Compound & Space group & System & Method & Remark & Result & experimental value \\
\hline
Sr2UCoO6 & Fm-3m & - & r²SCAN & - & largest spin moment on one atom 2.540 μB & - \\
CrGa2TeO8 & Cmmm & at the lattice parameters of In2CrTeO8 & HSE06 & - & largest spin moment on one atom 2.293 μB & - \\
VIn$_{3}$O$_{6}$ (vanadium indium oxide) & R3 & spins alternating (10-11) planes & GGA-PBEsol & - & largest spin moment on one atom 1.659 μB; energy relative to the ferromagnetic start 34.85 meV per V atom & - \\
CaV$_{2}$O$_{4}$ (calcium vanadium oxide) & Fd$\bar{3}$m & - & r2SCAN+SOC & - & largest spin moment on one atom 1.858 μB; largest orbital moment on one atom, in size 0.046 μB & CaV2O4 (antiferromagnetic low-temperature phase, P21/c): ordered moment 1.06 μB (for V, neutron powder diffraction) \\
NpPd2Si2 & I4/mmm & +1.2% biaxial strain in the (110) plane & HSE06 & not the ground state; doubtful: the result may have an error that comes from the set-up or the analysis & largest spin moment on one atom 3.789 μB & - \\
H$_{2}$NiO$_{2}$ & C2/m & - & rev-vdW-DF2 & - & largest spin moment on one atom 1.557 μB & H2NiO2 (beta, brucite type, P-3m1): ordered moment 2 μB (powder, for Ni, neutron diffraction) \\
Rb$_{2}$FeF$_{5}$ (rubidium iron fluoride) & P4/mmm & +3% uniaxial strain along [001] & r²SCAN & - & largest spin moment on one atom 4.221 μB; energy relative to the unstrained cell 4.325 meV/atom; uniaxial stress, positive in tension 2.533 GPa & unstrained Rb2FeF5 (Pnma): ordered moment 3.5 μB (for Fe, 0 K, neutron diffraction) \\
AmI$_{2}$ (americium iodide) & P2$_{1}$/c & - & BLYP+U & - & largest spin moment on one atom 6.700 μB & - \\
CsMn$_{4}$O$_{5}$F & P$\bar{4}$m2 & - & r²SCAN & - & largest spin moment on one atom 4.080 μB & - \\
ordered Cu$_{2}$NiSi$_{0.5}$Ge$_{0.5}$O$_{5}$ & Cm & +2.25% uniaxial strain along [001] & HSE06 & - & largest spin moment on one atom 1.735 μB & - \\
C10H24N2NiO6 & C2 & at 1 GPa & HISS & - & largest spin moment on one atom 1.762 μB & - \\
C$_{6}$H$_{23}$N$_{3}$NiO$_{7}$S & P$\bar{1}$ & - & rVV10 & - & largest spin moment on one atom 1.573 μB & - \\